First-principles data

| formula | space group | system | method | remark | result | experiment |
|---|---|---|---|---|---|---|
| rhombohedral MoSTe | R3m, No. 160 | - | PET-OMat-S+D3(BJ) (machine-learned potential) | - | lowest optical phonon at the zone centre (negative if imaginary) 159.1 cm⁻¹ | - |
| orthorhombic NaSrTa₂O₆ (sodium strontium tantalum oxide) | Cmmm, No. 65 | +1% biaxial strain in the (001) plane | DFT (LDA) | - | volume 12.5 Å³ per atom | - |
| rutile GeO₂ | P4₂/mnm, No. 136 | +0.75% biaxial strain in the (001) plane | DFT-HSE06 | - | computed band gap 2.65 eV | unstrained GeO2 (rutile, P42/mnm): band gap 4.6 eV (single crystal, spectroscopic ellipsometry) |
| 10H-ZnS | - | - | PET-MAD-S 1.6 (machine-learned potential) | - | formation energy -1.02 eV per atom | ZnS (phase not stated): formation enthalpy -205.98 kJ/mol (298.15 K) |
| monoclinic Sn₃S₂Se₄ | Cm, No. 8 | - | PBE+D3(BJ) | - | mean electron effective mass 0.29 electron masses | - |
| monoclinic Cu₂InGaO₄ (copper indium gallium oxide) | P2/m, No. 10 | - | DFT-PBE | - | computed smallest direct gap 0.581 eV | - |
| In2SeS | - | sheet, +3% biaxial strain in its plane | HSE06@PBE | - | computed smallest direct gap 2.069 eV | - |
| HfPtS4 | P2/m | - | PET-MAD-S 1.6+D3(BJ) (machine-learned potential) | - | volume 20.5 Å³ per atom | - |
| trigonal Sn₃N₄ (tin nitride) | P31c, No. 159 | - | PET-OMAD-S (machine-learned potential) | - | formation energy 0.20 eV per atom | - |
| orthorhombic ZnAg₃ intermetallic | Cmmm, No. 65 | on the lattice of AuAg3 | DFT-r2SCAN | doubtful | density of states within about 0.2 eV of the Fermi level 0.292 states/eV per atom; mean Fermi velocity 10.34 10⁵ m/s | - |
| hexagonal HfRhGe (hafnium rhodium germanide) | P6̄2m, No. 189 | +2% biaxial strain in the (0001) plane | DFT-PBEsol | doubtful | energy relative to the unstrained cell 7.811 meV/atom | - |
| monoclinic HfZr₅N₆ (hafnium zirconium nitride) | C2/m, No. 12 | -0.75% biaxial strain in the (010) plane | DFT-r2SCAN | - | longest distance from Hf to its first shell of neighbours 2.247 Å; strain normal to the (010) plane 0.554 % | - |
| orthorhombic ZnCdSeTe | Pmm2, No. 25 | - | PBE+D3(BJ) | - | volume 28.1 Å³ per atom | - |
| monoclinic SiGe₂N₄ | P2₁/m, No. 11 | at 8 GPa | DFT-PBEsol | - | lattice constant a 7.770 Å; lattice constant b 2.989 Å; lattice constant c 7.805 Å; density 4.823 g/cm³; mean distance to the nearest neighbour 1.758 Å; shortest distance from N to its first shell of neighbours 1.713 Å | - |
| orthorhombic LiCuSi₂ (lithium copper silicide) | Cmcm, No. 63 | - | DFT-PBE | - | volume 15.4 Å³ per atom | - |
| Cs6CoZnCl10 | I-42m | at 3 GPa | MACE-MPA-0 (machine-learned potential) | - | volume 30.8 Å³ per atom | - |